Calculated properties

Calculations on S₄SiSn₂ [P2₁, no. 4] with HSE06, on the structure from r2SCAN+rVV10, of the electrons alone, at long wavelengths yield a birefringence at the HSE06 level of 0.219 and a refractive index from the HSE06 hybrid functional of 2.683. Calculations on S₅Se₃Si₂Sn₄ [P1, no. 1] with HSE06, on the structure from r2SCAN+rVV10, of the electrons alone, at long wavelengths yield a birefringence at the HSE06 level of 0.222 and a refractive index from the HSE06 hybrid functional of 2.792. Calculations on HfPtS₄ [P2/m, no. 10] with HSE06, on the structure from r2SCAN+rVV10, of the electrons alone, at long wavelengths yield a birefringence at the HSE06 level of 1.021 and a refractive index from the HSE06 hybrid functional of 2.973. With HSE06, on the structure from r2SCAN+rVV10, of the electrons alone, at long wavelengths, we obtain for O₈Se₂TeTi [C2/c, no. 15] a birefringence at the HSE06 level of 0.072 and a refractive index from the HSE06 hybrid functional of 2.046. Calculations on AsKO₇P₂ [C2, no. 5] with HSE06, on the structure from r2SCAN, of the electrons alone, at long wavelengths yield a birefringence at the HSE06 level of 0.138 and a refractive index from the HSE06 hybrid functional of 1.617. Calculations on AsIrS [Pca2₁, no. 29] with HSE06, on the structure from r2SCAN+rVV10, of the electrons alone, at long wavelengths yield a birefringence at the HSE06 level of 0.030 and a refractive index from the HSE06 hybrid functional of 3.521. With HSE06, on the structure from r2SCAN+rVV10, of the electrons alone, at long wavelengths, we obtain for In₃Li₃PdPt₃SnTi₄ [R3m, no. 160] a birefringence at the HSE06 level of 0.003 and a refractive index from the HSE06 hybrid functional of 4.408. Calculations on Mo₃Se₄Te₂ [Cm, no. 8] with HSE06, on the structure from r2SCAN+rVV10, of the electrons alone, at long wavelengths yield a birefringence at the HSE06 level of 1.421 and a refractive index from the HSE06 hybrid functional of 3.643. Calculations on HfPbS₃ [R3c, no. 161] with HSE06, on the structure from r2SCAN+rVV10, of the electrons alone, at long wavelengths yield a birefringence at the HSE06 level of 0.177 and a refractive index from the HSE06 hybrid functional of 2.988. With HSE06, on the structure from r2SCAN+rVV10, of the electrons alone, at long wavelengths, we obtain for cubic boron antimonide a birefringence at the HSE06 level of 0.000 and a refractive index from the HSE06 hybrid functional of 3.194. Calculations on BiGd₃MnO₁₄Ti₃ [R3̄m, no. 166] with HSE06, on the structure from r2SCAN, of the electrons alone, at long wavelengths yield a birefringence at the HSE06 level of 0.023 and a refractive index from the HSE06 hybrid functional of 2.386. With HSE06, on the structure from r2SCAN+rVV10, of the electrons alone, at long wavelengths, we obtain for KSbTe₂ [R3̄m, no. 166] a birefringence at the HSE06 level of 1.414 and a refractive index from the HSE06 hybrid functional of 3.425. Calculations on B₂KO₆Ta [R3̄, no. 148] with HSE06, on the structure from r2SCAN, of the electrons alone, at long wavelengths yield a birefringence at the HSE06 level of 0.237 and a refractive index from the HSE06 hybrid functional of 1.739. Calculations on GeO₄Sn₃ [R3, no. 146] with HSE06, on the structure from r2SCAN+rVV10, of the electrons alone, at long wavelengths yield a birefringence at the HSE06 level of 0.139 and a refractive index from the HSE06 hybrid functional of 2.576. With HSE06, on the structure from r2SCAN, of the electrons alone, at long wavelengths, we obtain for 6H-silicon carbide a birefringence at the HSE06 level of 0.033 and a refractive index from the HSE06 hybrid functional of 2.540. As measured, it has a size of the birefringence of 0.043 (6-layer polytype, at 589 nm, Thibault's sodium-light value) and a refractive index of 2.72 (6H). With HSE06, on the structure from r2SCAN, of the electrons alone, at long wavelengths, we obtain for KLiO2 [P63/mmc] a birefringence at the HSE06 level of 0.159 and a refractive index from the HSE06 hybrid functional of 1.579. With HSE06, on the structure from r2SCAN, of the electrons alone, at long wavelengths, we obtain for B₄O₁₂Sr₂TiZr [P1̄, no. 2] a birefringence at the HSE06 level of 0.162 and a refractive index from the HSE06 hybrid functional of 1.809. With HSE06, on the structure from r2SCAN+rVV10, of the electrons alone, at long wavelengths, we obtain for InSSb [C2/m, no. 12] a birefringence at the HSE06 level of 0.515 and a refractive index from the HSE06 hybrid functional of 2.826. Calculations on B₆O₁₈Sr₃TiZr₂ [P1̄, no. 2] with HSE06, on the structure from r2SCAN, of the electrons alone, at long wavelengths yield a birefringence at the HSE06 level of 0.151 and a refractive index from the HSE06 hybrid functional of 1.791. Calculations on SnSi [P63mc] with HSE06, on the structure from r2SCAN+rVV10, of the electrons alone, at long wavelengths yield a birefringence at the HSE06 level of 0.119 and a refractive index from the HSE06 hybrid functional of 3.608. With HSE06, on the structure from r2SCAN, of the electrons alone, at long wavelengths, we obtain for Gd3Au5O12 [P-1] a birefringence at the HSE06 level of 0.195 and a refractive index from the HSE06 hybrid functional of 2.340. With HSE06, on the structure from r2SCAN, of the electrons alone, at long wavelengths, we obtain for zinc tellurite (ZnTeO₃) [Pnma, no. 62] a birefringence at the HSE06 level of 0.165 and a refractive index from the HSE06 hybrid functional of 2.155. Calculations on In2AlF9 [P321] with HSE06, on the structure from r2SCAN, of the electrons alone, at long wavelengths yield a birefringence at the HSE06 level of 0.004 and a refractive index from the HSE06 hybrid functional of 1.388. Calculations on germanium monoselenide (GeSe) [Cmcm, no. 63] with HSE06, on the structure from rev-vdW-DF2, of the electrons alone, at long wavelengths yield a birefringence at the HSE06 level of 2.278 and a refractive index from the HSE06 hybrid functional of 4.821. Experiment gives GeSe (Pnma) a refractive index of 4.25 (at 589 nm). With HSE06, on the structure from r2SCAN, of the electrons alone, at long wavelengths, we obtain for B₄Hg₃O₁₀Sr [P1, no. 1] a birefringence at the HSE06 level of 0.259 and a refractive index from the HSE06 hybrid functional of 1.760. Calculations on calcium titanium oxide (CaTiO₃) [R3̄, no. 148] with HSE06, on the structure from r2SCAN, of the electrons alone, at long wavelengths yield a birefringence at the HSE06 level of 0.199 and a refractive index from the HSE06 hybrid functional of 2.015. Experiment gives CaTiO3 (perovskite, Pnma) a size of the birefringence of 0.017 (at 589 nm) and a refractive index of 2.34 (natural mineral). With HSE06, on the structure from r2SCAN, of the electrons alone, at long wavelengths, we obtain for Gd2Te2O7 [Fd-3m] a birefringence at the HSE06 level of 0.000 and a refractive index from the HSE06 hybrid functional of 2.452. With HSE06, on the structure from r2SCAN+rVV10, of the electrons alone, at long wavelengths, we obtain for stannous oxide (SnO) [P31c, no. 159] a birefringence at the HSE06 level of 0.030 and a refractive index from the HSE06 hybrid functional of 2.638. As measured, SnO (P4/nmm) has a refractive index of 2.78 (at 589 nm). With HSE06, on the structure from r2SCAN, of the electrons alone, at long wavelengths, we obtain for Au₄Gd₂O₉ [P4₂/mnm, no. 136] a birefringence at the HSE06 level of 0.608 and a refractive index from the HSE06 hybrid functional of 2.332. Calculations on CaGeTe₂ [R3̄m, no. 166] with HSE06, on the structure from r2SCAN+rVV10, of the electrons alone, at long wavelengths yield a birefringence at the HSE06 level of 0.453 and a refractive index from the HSE06 hybrid functional of 3.390. With HSE06, on the structure from r2SCAN, of the electrons alone, at long wavelengths, we obtain for vigezzite (calcium metaniobate) a birefringence at the HSE06 level of 0.246 and a refractive index from the HSE06 hybrid functional of 2.153. When CaNb2O6 (fersmite, Pbcn) is measured, the refractive index is 2.08 (at 589 nm, middle principal value, natural mineral, about 6 wt% rare-earth oxides and 2 wt% TiO2). Calculations on Hf₂O₃Se [P2₁, no. 4] with HSE06, on the structure from r2SCAN+rVV10, of the electrons alone, at long wavelengths yield a birefringence at the HSE06 level of 0.109 and a refractive index from the HSE06 hybrid functional of 2.350.